DFT results

## intermetallic AgNi<sub>4</sub>Zn<sub>5</sub> in P4/mmm
MACE-MPA-0 (machine-learned potential) results
lowest optical phonon at the zone centre (negative if imaginary): 56.45 cm⁻¹

## CuAlSeTe in I2<sub>1</sub>2<sub>1</sub>2<sub>1</sub>
DFT (LDA) results
formation energy: -0.5 eV/atom

## intermetallic Sc<sub>4</sub>PdHg in P4/mmm
DFT-PBEsol results
volume: 21 Å³/atom

## W2Ru3Pt3 in P-6m2
DFT-PBEsol results
resistivity at 300 K: 22 μΩ cm

## cubic niobium-three-tin, uniaxial strain ε = +0.8% along [001]
WC results
density of states within about 0.2 eV of the Fermi level: 1.401 states/eV per atom

## CdSb-type zinc monoarsenide
DFT-r2SCAN results
volume: 19 Å³/atom
measured: volume 19.46 Å³/atom (100 K, diffraction)

## ScInCO in P6<sub>3</sub>mc
MS0 results
hole mass (harmonic mean over directions): 0.662 m_e

## lanthanum titanium nickel germanide LaTiNi<sub>2</sub>Ge<sub>2</sub> in P-3m1
DFT (LDA) results
volume: 17 Å³/atom

## GaSc<sub>3</sub>SeTe<sub>5</sub> in Pm
r2SCAN+rVV10 results
formation energy: -1.2 eV/atom

## intermetallic Sr<sub>2</sub>CoIrIn<sub>4</sub> in Amm2
DFT-r2SCAN results
density of states within about 0.2 eV of the Fermi level: 0.656 states/eV per atom

## Cu<sub>2</sub>Ga<sub>2</sub>Se<sub>3</sub>S in C2, at a pressure of 4 GPa
DFT-PBEsol results
remark: without LO-TO splitting
highest zone-center phonon: 349 cm-1

## WSSe in R3m, (0001) biaxial strain, ε<sub>∥</sub> = +1.5%, ε<sub>⊥</sub> = 0
r2SCAN+D3(BJ) results
mean distance to the nearest neighbour: 2.461 Å
shortest distance from W to its first shell of neighbours: 2.423 Å
longest distance from W to its first shell of neighbours: 2.535 Å

## AlB<sub>2</sub>PAs<sub>2</sub> in Imm2, at a pressure of 5 GPa
DFT-r2SCAN results
longest distance from P to its first shell of neighbours: 1.958 Å
change in volume: -3.837 %

## barium lead tantalum oxide Ba<sub>3</sub>PbTa<sub>2</sub>O<sub>9</sub> in P-3m1
DFT-HSE06 results
theoretical band gap: 3.9 eV

## magnesium tin chloride MgSnCl<sub>6</sub> in R-3
DFT-r2SCAN results
formation energy: -1.5 eV/atom

## MgLiCuSnS<sub>4</sub> in I-4, +3% (001) biaxial strain
DFT-HSE06 results
theoretical smallest direct gap: 2.109 eV
energy relative to the unstrained cell: 7.352 meV/atom
mean in-plane stress, positive in tension: 1.787 GPa

## C16 Al<sub>2</sub>Cu
DFT-PBEsol results
density of states within about 0.4 eV of the Fermi level: 0.343 states/eV per atom

## ZrSn2O6 in P-31m
DFT-r2SCAN results
theoretical band gap: 3.9 eV

## rubidium chromium fluoride Rb<sub>2</sub>CrF<sub>5</sub> in P4/mmm, (001) biaxial strain, ε<sub>∥</sub> = +4.5%, ε<sub>⊥</sub> = 0
DFT-HSE06 results
mean distance to the nearest neighbour: 2.199 Å
shortest distance from F to its first shell of neighbours: 1.902 Å
longest distance from F to its first shell of neighbours: 1.943 Å

## intermetallic InAl<sub>2</sub> in R-3m
DFT-PBEsol results
density of states within about 0.2 eV of the Fermi level: 0.388 states/eV per atom
shear modulus (Hill average): 10.33 GPa
Young's modulus (Hill average): 29.01 GPa
elastic constant C11: 66.75 GPa
elastic constant C12: 46.59 GPa
elastic constant C13: 39.06 GPa

## PdAuAgCu in P4mm
DFT-r2SCAN results
resistivity at 300 K: 2 μΩ cm

## Si<sub>3</sub>Ge<sub>3</sub>N<sub>8</sub> in R-3m
DFT-r2SCAN results
volume: 9 Å³/atom

## Ta3Nb2Bi in Cmmm
DFT-r2SCAN results
volume: 19 Å³/atom

## TiPtTe4 in P-3m1
vdW-DF2 results
lowest optical phonon at the zone centre (negative if imaginary): 18.53 cm⁻¹

## intermetallic NbZn in P2<sub>1</sub>/m
r2SCAN-L results
remark: doubtful
mean Fermi velocity: 3.115 10⁵ m/s

## magnesium cadmium zinc oxide MgCdZnO<sub>3</sub> in R3m
evGW0@PBEsol results
theoretical band gap: 1.9 eV

## strontium palladium zinc nitride Sr<sub>2</sub>PdZnN in P4/mmm
DFT-HSE06 results
bulk modulus: 54 GPa

## Cs<sub>2</sub>TeCl<sub>4</sub>I<sub>2</sub> in I4/mmm, at a pressure of 4.5 GPa
DFT (LDA) results
theoretical smallest direct gap: 1.447 eV

## intermetallic Au<sub>2</sub>AgZn in P4/mmm
DFT-HSE06 results
density of states within about 0.2 eV of the Fermi level: 0.243 states/eV per atom
mean Fermi velocity: 11.29 10⁵ m/s

## tantalum ruthenium nitride Ta<sub>2</sub>RuN in P-6m2
DFT (LDA) results
volume: 13 Å³/atom

## Pd2CuIn in P4/mmm
DFT-PBEsol results
resistivity times mean free path, ρλ (in the basal plane): 21.83 10⁻¹⁶ Ω m²
resistivity times mean free path, ρλ (along c): 12.33 10⁻¹⁶ Ω m²

## magnesium cadmium telluride MgCdTe<sub>2</sub> in P-4m2
BLYP results
volume: 38 Å³/atom